First-principles data

* PdCs$_2$I$_2$Cl$_4$ [I4/mmm]: r2SCAN+rVV10 volume per atom 32.0 Å3/atom; vs experiment: volume 33.15 Å³/atom (diffraction)
* Au$_2$Hg$_3$S$_4$ [Pban]: DFT-r2SCAN formation energy from the elements -0.17 eV per atom
* Ruddlesden-Popper Ba2SnO4 [I4/mmm]: G₀W₀@r2SCAN calculated smallest vertical QP gap minus fundamental QP gap (G₀W₀ without e–h interaction) 0.38 eV
* GdCs$_5$S$_4$ [P4$_2$mc]: DFT-PBE formation energy from the elements -1.31 eV per atom
* BiLi$_5$O$_5$ [C2/m]: DFT-r2SCAN formation energy from the elements -1.77 eV per atom
* LiGa2IBr6 [C2]: r2SCAN+rVV10 D$_{calc}$ 3.48 g/cm^3, crystal binding energy relative to isolated atoms 2.82 eV per atom
* VZrPb$_2$O$_6$ [I4mm]: r2SCAN+U maximum atomic magnetic moment μ$_{max}$ 0.73 Bohr magnetons, spontaneous magnetization 0.00 T, energy change from FM to the most stable non-FM ordering -6.3 meV per magnetic atom
* CuLi$_2$F$_6$ [P4$_2$/mnm]: DFT-r2SCAN D$_{calc}$ 3.47 g/cm^3, crystal binding energy relative to isolated atoms 3.52 eV per atom
* MgK$_6$Si$_8$ [Pnnm]: DFT-HSE06 calculated min. direct gap 2.01 eV
* YbThB4C4 [P4/m]: DFT-r2SCAN B$_0$ 181 GPa
* HgLuTlSe$_3$ [Cmcm]: DFT-HSE06 calculated min. direct gap 2.22 eV
* AgHCl3 [Pnma]: DFT-r2SCAN formation energy from the elements -0.52 eV per atom
* MoCrF$_6$ [P2$_1$/c]: r2SCAN+U fit to orders, Monte Carlo T_N from exchange constants fitted to spin-configuration energies 34 K
* CsRbTc2Cl6 [Fm-3m]: r2SCAN+rVV10 magnetic moment per atom 0.00 μB per atom
* MnAg$_2$Se$_2$ [P$\bar{3}$m1]: r2SCAN+rVV10 shear modulus 18 GPa, E-modulus 51 GPa
* AlLuCaO$_4$ [P4/nmm]: DFT-r2SCAN magnetic moment per atom 0.00 μB per atom